At the MACE-MPA-0 (machine-learned potential) level, tetragonal CoNiB2 (P4/mmm, no. 123) shows a mean atomic volume of 8 Å^3/atom.
At the PET-MAD-S 1.6 (machine-learned potential) level, trigonal CdHgZn2S4 (P3m1, no. 156) (-1% biaxial strain parallel to (0001)) shows a mean atomic volume of 22 Å^3/atom.
According to SevenNet-0 (machine-learned potential), cubic ordered AlP0.5Sb0.5 (F-43m, no. 216) has a mean atomic volume of 25 Å^3/atom.
At the PET-OMAD-S (machine-learned potential) level, wurtzite CdTe (P63mc) shows a mean atomic volume of 34 Å^3/atom. Experiment gives CdTe (F-43m) a volume of 34.01 Å³/atom (diffraction).
At the PW91 level, trigonal ordered ZnSe0.5Te0.5 (P3m1, no. 156) (external pressure of 4 GPa) shows a mean atomic volume of 25 Å^3/atom.
At the DFT-PBE level, rhombohedral In2Ga5P7 (R3m, no. 160) (-0.75% biaxial strain parallel to (0001)) shows a mean atomic volume of 22 Å^3/atom.
According to DFT-PBE, orthorhombic CuSn4 (Ccce, no. 68) (-1.5% biaxial strain parallel to (010)) has a mean atomic volume of 24 Å^3/atom.
At the DFT-PBE level, cubic LaB6 (Pm-3m, no. 221) shows a mean atomic volume of 10 Å^3/atom. Measurements on LaB6 (Pm-3m) find a volume of 10.26 Å³/atom (diffraction).
At the SevenNet-0 (machine-learned potential) level, EuTiO3 (Pm-3m) (+2.4% biaxial strain in the (110) plane) shows a mean atomic volume of 13 Å^3/atom. In experiments on unstrained EuTiO3 (Pm-3m), the volume is 11.91 Å³/atom (diffraction).
At the DFT-PBE level, zinc-blende GaP shows a mean atomic volume of 21 Å^3/atom. In experiments on it, the volume is 20.24 Å³/atom (diffraction).
According to DFT-PBEsol, gray tin (Sn) has a mean atomic volume of 35 Å^3/atom. As measured, it has a volume of 34.19 Å³/atom (diffraction).
According to PET-OMat-S (machine-learned potential), orthorhombic PtNiGe2 (Pmc21, no. 26) (-1.2% axial strain in the [010] direction) has a mean atomic volume of 15 Å^3/atom.